First-principles data

compound & space group & functional & result & observed \\
\hline
NaBaAlTeO$_6$ & F-43m & HSE06 hybrid DFT & theoretical band gap 2.64 eV & - \\
Bi$_3$O$_4$ & C2/c & r2SCAN+rVV10 & theoretical band gap 0.00 eV & - \\
MnMo3N2 & Imm2 & r2SCAN meta-GGA & net magnetic moment 0.48 μB per atom & - \\
ZrN$_2$O$_5$ & P-1 & r2SCAN+rVV10 & theoretical band gap 0.88 eV & - \\
Tl$_2$NiGeO$_5$ & P2$_1$/m & r2SCAN+U & volume 14.2 Å³ per atom & - \\
Ga$_2$O$_2$(SeO$_3$) & P-1 & r2SCAN+rVV10 & density 4.62 g/cm³; energy above competing phases 29 meV/atom; cohesive energy 4.48 eV/atom & - \\
(001)-oriented Ta$_{19}$Ir$_{18}$Cu$_3$ surface & P4/mmm & r2SCAN meta-GGA & surface energy 1.80 J/m² & - \\
Co$_2$Au$_2$O$_5$ & C2/m & r2SCAN+U & formation energy -0.65 eV per atom & - \\
BaFe2GeSe6 & P4212 & r2SCAN meta-GGA & largest atomic moment 3.49 μB; magnetisation 0.00 T; lead of parallel spins over the best other order -455 meV per magnetic atom & - \\
LiVN & F-43m & r2SCAN meta-GGA & density 4.25 g/cm³; energy above competing phases 432 meV/atom; cohesive energy 4.24 eV/atom; states at Fermi level 0.26 per eV per atom & - \\
GeSb$_2$Se$_7$ & P-1 & r2SCAN+rVV10 & theoretical least direct gap 0.94 eV & - \\
NaCl-type AgI & - & the relaxation of a second structure type (r2SCAN) & theoretical change of the functional's gap to the zinc-blende form 0.63 eV; change of volume to the zinc-blende form 23.6 % & - \\
ScGaO & I4/mmm & r2SCAN meta-GGA & volume 17.2 Å³ per atom & - \\
ScAlO$_3$ & R3c & r2SCAN meta-GGA & volume 9.8 Å³ per atom & ScAlO3 (Pnma): volume = 9.30 Å³/atom (293 K, diffraction) \\
YCF7 & P-3 & r2SCAN+rVV10 & theoretical band gap 8.31 eV & - \\
GaTi$_8$N$_4$ & I4/m & r2SCAN meta-GGA & shear modulus 74 GPa; Young's modulus 196 GPa & - \\
FePdPt & Cmmm & r2SCAN meta-GGA & density 13.84 g/cm³; energy above competing phases 10 meV/atom; cohesive energy 5.06 eV/atom; states at Fermi level 0.66 per eV per atom & - \\
ScGaN2 & P3m1 & r2SCAN meta-GGA & volume 11.7 Å³ per atom & - \\
ZnSn$_2$SiO$_5$ & P1 & r2SCAN+rVV10 & density 5.06 g/cm³; energy above competing phases 70 meV/atom; cohesive energy 5.06 eV/atom & - \\
Sc$_2$Re & Fd-3m & r2SCAN meta-GGA & density 7.65 g/cm³; energy above competing phases 205 meV/atom; cohesive energy 5.18 eV/atom; states at Fermi level 0.84 per eV per atom & - \\
CuGa & P6$_3$/mmc & the learned potential PET-MAD, at its own relaxed structure and not DFT's & volume in a learned potential, at its own relaxed structure 15.16 Å³ per atom; formation energy in a learned potential, at its own relaxed structures 0.031 eV per atom; energy above rivals in a learned potential, at its own relaxed structures 149 meV per atom & - \\
ZrRuF$_8$ & P-1 & r2SCAN+rVV10 & density 4.42 g/cm³; energy above competing phases 31 meV/atom; cohesive energy 4.96 eV/atom & - \\
BaBi & P-62m & r2SCAN meta-GGA & formation energy -1.10 eV per atom & - \\
CaFeAs$_2$ & P2$_1$/m & r2SCAN meta-GGA & largest atomic moment 2.86 μB; magnetisation 0.00 T; lead of parallel spins over the best other order -239 meV per magnetic atom & - \\